Computed values

orthorhombic Sn₂Si₅Ge₇ (space group Imm2), Imm2-type order, 43% pairs of dissimilar atoms
functional: B3LYP
calculated lowest direct bandgap: 1.407 eV

trigonal ordered Sc₀.₅In₀.₅N (space group P3m1), at 5 GPa
functional: GGA-PBE
atomic volume: 14.7 A^3/atom

CuPt-ordered InP₀.₅As₀.₅
functional: HSE
calculated lowest direct bandgap: 0.907 eV

tetragonal ordered Cu₂Sb₀.₇₅As₀.₂₅ (space group P4mm)
functional: GGA-PBEsol
E_form: 0.01 eV per atom

rutile SnO₂ (space group P4₂/mnm), (110) plane strained biaxially by +0.75%
functional: rigid-ion Morse (force field)
atomic volume: 12.1 A^3/atom
experimental value: unstrained SnO2 (P42/mnm): volume 11.91 Å³/atom (diffraction)

cubic CaB₆ (space group Pm3̄m), ε_[001] = -0.75%, uniaxial
functional: r²SCAN+D3(BJ)
total energy per atom referenced to zero strain: 0.814 meV atom⁻¹
applied uniaxial stress (σ > 0 for tension): -3.343 GPa

trigonal ordered Ga₀.₅Al₀.₅N (space group P3m1), uniaxial [0001] strain of +2%, laterally clamped
functional: GGA-PBEsol
remark: without LO-TO splitting
highest Γ-point phonon frequency: 744 cm⁻¹

monoclinic ordered Sn₀.₃₁₂₅Si₀.₆₈₇₅ (space group Pm)
functional: PET-MAD-S 1.6 (machine-learned potential)
ΘD (elastic): 358.0 K

cubic MoNb (space group Pm3̄m)
functional: GGA-PBEsol
remark: without LO-TO splitting
highest Γ-point phonon frequency: 259 cm⁻¹

Si5C3Ge2 (space group I-4m2)
functional: GGA-PBEsol
atomic volume: 13.8 A^3/atom

rock salt InTe
functional: PET-OMat-S (machine-learned potential)
atomic volume: 31.1 A^3/atom
experimental value: volume 29.22 Å³/atom (diffraction)

tetragonal PbTiO3 (space group P4mm)
functional: GGA-PBEsol
remark: doubtful: it relaxed to a cell whose proportions differ from the given one's by over 8%
E_form: -2.36 eV per atom
experimental value: formation enthalpy -1194 kJ/mol (298 K, Kubaschewski's thermochemical tables)

hexagonal AlBNP (space group P6̄m2), at 1 GPa
functional: HSE06@PBE
calculated lowest direct bandgap: 1.238 eV

tetragonal TiScIn₂O₆ (space group I4/m)
functional: MACE-MPA-0 (machine-learned potential)
softest optical mode frequency at q = 0 (negative if unstable): -207.5 cm⁻¹

orthorhombic AlB₃N₄ (space group Imm2), at 1.5 GPa
functional: PBE+D3(BJ)
remark: doubtful
CBM effective mass: 0.86 mₑ

orthorhombic CrNbCSi (space group Pmm2)
functional: GGA-PBEsol
atomic volume: 12.0 A^3/atom

NiCuAl (space group I4mm)
functional: LDA (VWN)
average DOS within approximately ±0.2 eV of the Fermi level: 0.439 states/eV per atom
avg. Fermi velocity vF: 6.645 10⁵ m/s

monoclinic In₄ISe₂S (space group Cm), at 2 GPa
functional: rev-vdW-DF2
lattice constant a: 10.97 Å
b-axis length: 7.088 Å
c-axis length: 7.913 Å
density: 5.941 g cm⁻³
mean nearest-neighbour (NN) spacing: 2.817 Å
minimum distance from Se to its nearest neighbors: 2.679 Å

hexagonal ordered Ge₁.₅Si₁.₅N₄ (space group P6̄), biaxially strained by +3% in the (0001) plane, cell otherwise fixed
functional: PBE0@PBE
calculated energy gap: 4.66 eV

cubic TiN (space group Fm3̄m), same cell size and shape as ZrN
functional: AM05
average DOS within approximately ±0.2 eV of the Fermi level: 0.576 states/eV per atom
avg. Fermi velocity vF: 5.543 10⁵ m/s
shear modulus (VRH average): 87.09 GPa
Hill-averaged Young's modulus: 196.8 GPa
elastic stiffness coefficient c11: 155.4 GPa
elastic stiffness coefficient c12: 55.26 GPa
experimental value: unstrained TiN (NaCl type, Fm-3m): Young's modulus 390 GPa; unstrained TiN (cubic, Fm-3m): shear modulus 192 GPa

tetragonal AlScLa₂O₆ (space group P4/mmm), at 5 GPa
functional: GGA-PBEsol
(V − V0)/V0: -2.470 %

ScGaAlN3 (space group Imm2)
functional: DFT-LDA
harmonic mean of the directional hole effective masses: 0.518 mₑ

B2NP (space group R3m)
functional: GGA-PBE
remark: without LO-TO splitting
highest Γ-point phonon frequency: 996 cm⁻¹

tetragonal ordered Sr₀.₅Ca₀.₅O (space group P4/mmm)
functional: GGA-PBEsol
lattice constant a: 3.519 Å
c-axis length: 4.971 Å
density: 4.309 g cm⁻³
mean nearest-neighbour (NN) spacing: 2.485 Å